{"compound": "Sr3WO6 (tristrontium tungstate)", "space_group": "P21/c, no. 14", "method": "r2SCAN meta-GGA", "CBM effective mass [mₑ]": 1.07}
{"compound": "Mg(OH)F (magnesium hydroxide fluoride)", "space_group": "Pnma, no. 62", "system": "(101)-oriented surface", "method": "r²SCAN+rVV10", "surface formation energy [J/m²]": 0.7}
{"compound": "beta-copper(II) niobate", "method": "r²SCAN+U with independent particles and r²SCAN+U's gap", "difference in optical absorption threshold between polarizations [eV]": 0.09, "high-frequency dielectric constant ε_∞ in the independent-particle approximation": 5.80, "abs. coeff. (589 nm) [per μm]": 0.00, "theoretical maximum solar cell efficiency for a film 30 nm thick [%]": 2.62}
{"compound": "Mg3SeS2", "space_group": "Cc, no. 9", "method": "r²SCAN+rVV10", "magnetic moment per atom [μB per atom]": 0.0}
{"compound": "Y3CBi", "space_group": "Cmmm", "method": "r²SCAN+rVV10", "volume [Å³ per atom]": 24}
{"compound": "CuNbO3F", "space_group": "P-1", "system": "temperature: 300", "method": "HSE06 hybrid DFT", "remark": "without scattering by spins", "largest eigenvalue of the κ_l tensor at 300 K (HSE06 + BTE) [W/(m·K)]": 7.30, "directionally averaged lattice thermal conductivity κ_L of the isotopically pure crystal at 300 K from the HSE06 phonon BTE [W/(m·K)]": 5.48, "lattice thermal conductivity κ_a at 300 K (Boltzmann transport, HSE06 hybrid functional) [W/(m·K)]": 5.08, "κ_ph,b (300 K, HSE06 BTE) [W/(m·K)]": 4.61, "component of the lattice thermal conductivity tensor along c at 300 K (DFT-HSE06, BTE) [W/(m·K)]": 5.98}
{"compound": "SrGeTeO6", "space_group": "P312", "method": "r2SCAN meta-GGA", "max. principal κ_L (300 K, BTE, r2SCAN) [W/(m·K)]": 12.31}
{"compound": "titanium vanadium oxide TiV2O4", "space_group": "Fd-3m, no. 227", "method": "r²SCAN+U", "calculated Kane energy E_P of the lowest direct interband transition [eV]": 0.01, "calculated absorption onset relative to the band gap [eV]": 0.12, "optical birefringence at 589 nm": 0.686, "refractive index n (λ = 589 nm)": 3.42}
{"compound": "alpha-zinc metaphosphate", "method": "r2SCAN meta-GGA", "mean sound velocity (Debye average) [km s⁻¹]": 3.87, "maximum sound velocity over all directions [km s⁻¹]": 8.03, "lowest elastic wave velocity along any direction [km s⁻¹]": 2.91, "polycrystalline specific acoustic impedance ρv_L [MRayl]": 23.1, "minimum lattice thermal conductivity at 300 K (Cahill model) [W/(m·K)]": 1.23}
{"compound": "gadolinium ruthenium boride GdRu3B2", "space_group": "P6/mmm, no. 191", "system": "(21-31)-oriented surface", "method": "r2SCAN meta-GGA", "E_vac − E_F [eV]": 3.9}
{"compound": "magnesium ruthenium oxide Mg3Ru2O9", "space_group": "P-1, no. 2", "method": "r2SCAN meta-GGA", "magnetic moment per atom [μB per atom]": 0.0}
{"compound": "SrGa4O7", "space_group": "C2/c", "method": "r2SCAN meta-GGA", "bulk modulus B [GPa]": 102}
{"compound": "Zr5GaSn3", "space_group": "P63/mcm", "method": "the Boltzmann equation for a metal (r²SCAN, scaled by Ziman's formula, with PBEsol's spin-orbit correction)", "phonon contribution to the resistivity at 77 K from Ziman's formula with the r2SCAN functional and any spin-orbit coupling (SOC) correction [μΩ-cm]": 11.50}
{"compound": "Fe5Ni2 intermetallic", "space_group": "R-3m, no. 166", "method": "r2SCAN meta-GGA", "largest atomic magnetic moment [Bohr magnetons]": 3.01, "magnetization [T]": 2.26, "spin polarization ratio at the Fermi energy (absolute value) [%]": 63, "energy by which FM order is favored over the best competing order [meV per magnetic atom]": 129}
{"compound": "BaMg2Si2", "space_group": "I4/mmm", "method": "GGA-PBEsol", "phonon-limited resistivity along the most conductive direction at 300 K [μΩ-cm]": 43.91, "ρ_max/ρ_min over crystal directions": 1.01, "ρ_ph(77 K) from Ziman's resistivity formula [μΩ-cm]": 6.07, "phonon-limited temperature coefficient of resistivity α (300 K) [% per K]": 0.373, "electron momentum relaxation time at 300 K (Drude model) [fs]": 17.5, "DFT-PBEsol intraband plasma frequency [eV]": 2.52}
{"compound": "Ti2Al3", "space_group": "P4/m", "method": "r2SCAN meta-GGA", "rms group velocity of electrons at the Fermi energy [10⁵ m/s]": 3.32, "plasma energy along the a direction [eV]": 3.42, "b-axis plasma frequency [eV]": 3.42, "plasma frequency along the c axis [eV]": 3.06}
{"compound": "MgCdZn2S4", "space_group": "I-42m", "method": "r²SCAN+rVV10", "magnetic moment per atom [μB per atom]": 0.0}
{"compound": "tetradymite Bi2Te2S", "experiment": "band gap = 0.22 eV (polycrystal, from the Seebeck coefficient against temperature)", "method": "HSE06 hybrid DFT", "calculated VBM–CBM gap [eV]": 0.8}
{"compound": "GeV3O9", "space_group": "P4212, no. 90", "system": "temperature: 300", "method": "Boltzmann equation in the hybrid HSE06", "phonon ⟨Γ/ω⟩ at 300 K (HSE06, BTE) [%]": 1.64, "relative weight of the Wigner coherence term in κ_lat at 300 K (BTE with the HSE06 hybrid functional) [%]": 11.24}
{"compound": "scandium iron silicide ScFe10Si2", "space_group": "C2/m, no. 12", "method": "phonons alone in PBEsol, with the spins held in order, at 300 K", "phonon-limited electrical resistivity at 300 K [μΩ-cm]": 87.20, "phonon-limited electron mean free path at 300 K [nm]": 2.7}
{"compound": "Li2EuGeS4", "space_group": "I-42m, no. 121", "method": "r2SCAN meta-GGA", "remark": "the magnetic order is undecided", "magnetic moment per atom [μB per atom]": 0.0}
{"compound": "scandium rhodium germanide Sc2Rh3Ge5", "space_group": "C2/c, no. 15", "method": "GGA-PBEsol", "volume [Å³ per atom]": 17}
{"compound": "rutile SnO2", "space_group": "P42/mnm", "system": "gap: G0W0, wavelength: 589, thickness: 500", "method": "r²SCAN with independent particles and G0W0's gap, where absorption reaches 1 per μm", "remark": "0.78 eV above the gap", "optical absorption edge taken at α = 1 μm⁻¹ [eV]": 4.09}
{"compound": "V2Te2O9", "space_group": "Fdd2", "method": "HSE06 hybrid DFT", "electronic contribution to the dielectric constant": 4.31, "min. optical phonon freq. (Γ point) [cm-1]": 29, "maximum phonon frequency ω_max at Γ (with NAC) [cm-1]": 1072}